H6 Na1 Ru1 Y1 (space group F-43m) was studied in DD-RSH-CAM+SOC, where its calculated band gap equals 4.94 eV.
Within WC, AgCu5 (space group P4/mmm) (+1.5% uniaxial strain along [110]) is found to have a calculated band gap of 0.00 eV.
Al1 Cu1 Pt1 (space group Ama2) was studied in HSE06, where its calculated band gap equals 0.00 eV.
Al1 Ga1 In2 S2 Se2 (space group Pm) was studied in HSE06+D3, where its calculated band gap equals 2.00 eV.
Ga1 In2 N5 Y2 (space group R-3m) (-0.75% biaxial strain in the (10-10) plane) was studied in r2SCANh, where its calculated band gap equals 2.40 eV.
Within PBEsol, B2 Ni2 Sc1 (space group C2/c) (on the lattice of YNi2B2) is found to have a calculated band gap of 0.00 eV.
Al1 As3 In3 P1 (space group Pmm2) (at 2 GPa) was studied in PBEsol, where its calculated band gap equals 0.43 eV.
Within LDA, Ca1 Cu4 In1 (space group F-43m) is found to have a calculated band gap of 0.00 eV.
Cd1 Sc2 Se1 Te3 (space group P1) was studied in HSE06, where its calculated band gap equals 2.26 eV.
Within HSE06, CsRbThSrS4 (space group P2/m) is found to have a calculated band gap of 3.20 eV.
Within r2SCAN+SOC, PtRh3Cu2Al6 (space group I4mm) is found to have a calculated band gap of 0.00 eV.
As2 Ca3 La3 P1 S3 (space group Cm) was studied in PBEsol, where its calculated band gap equals 0.54 eV.
Ba1 N4 Sn2 Sr1 (space group I-4) (-1% uniaxial strain along [110]) was studied in r2SCAN, where its calculated band gap equals 1.69 eV.
Co4 Pt1 (space group Immm) was studied in PBEsol, where its calculated band gap equals 0.00 eV.
InAl4PAs4 (space group R3m) (-0.75% uniaxial strain along [0001]) was studied in HSE06, where its calculated band gap equals 1.51 eV.
Within HSEsol+SOC, Nb1 Ti1 V1 W1 (space group F-43m) (at 6 GPa) is found to have a calculated band gap of 0.00 eV.
CsGaAsH (space group P3m1) was studied in HSE06, where its calculated band gap equals 1.60 eV.
CuSnBi (space group F-43m) (at 4.5 GPa) was studied in HSE12, where its calculated band gap equals 0.00 eV.
Ga4 Mn1 (space group Im-3m) (+1% biaxial strain in the (111) plane) was studied in LDA, where its calculated band gap equals 0.00 eV. In experiments on unstrained Ga4 Mn1 (Im-3m), the band gap is 0 eV (a metal, no gap).
zinc-blende Si0.5Ge0.5 (at 4.5 GPa) was studied in r2SCANh, where its calculated band gap equals 1.13 eV. When Si0.5Ge0.5 (alloy, amorphous) is measured, the optical gap is 1.45 eV (film, hydrogenated a-Si,Ge:H, about 50 at.% Ge, glow discharge, Tauc plot).
2H-barium nickel trioxide (+0.75% biaxial strain in the (10-10) plane) was studied in HSE06, where its calculated band gap equals 3.16 eV.
Within HSE06, ordered LuCl1.5I1.5 (space group P-6) is found to have a calculated band gap of 3.02 eV.
Fe1 Mn2 Sn3 (space group Cmmm) was studied in PBEsol+DMFT, where its calculated band gap equals 0.00 eV.
Within HLE17, K2 S4 Sb1 Sc1 (space group P2/m) is found to have a calculated band gap of 1.84 eV.
YTa3Al8 (space group R3m) was studied in SOGGA, where its calculated band gap equals 0.00 eV.
RaSnF6 (space group R-3) (at 3 GPa) was studied in r2SCAN+D3(BJ), where its calculated band gap equals 6.39 eV.
Within HISS+SOC, Sc1 Zn6 Zr1 (space group P-6m2) is found to have a calculated band gap of 0.00 eV.
Within HSE06, Cl2 F4 Pt1 Rb2 (space group I4/mmm) is found to have a calculated band gap of 3.48 eV.
Within r2SCAN, B4 Ca1 Mo1 (space group P6/mmm) is found to have a calculated band gap of 0.00 eV.
Within HSE06, As2 In5 N3 (space group R-3m) is found to have a calculated band gap of 0.00 eV.
As2 Ga2 In5 P5 (space group R3m) (at 3 GPa) was studied in r2SCAN-L, where its calculated band gap equals 0.52 eV.
N2 O2 Pt1 (space group R-3m) (at 3 GPa) was studied in SOGGA11-X, where its calculated band gap equals 5.70 eV.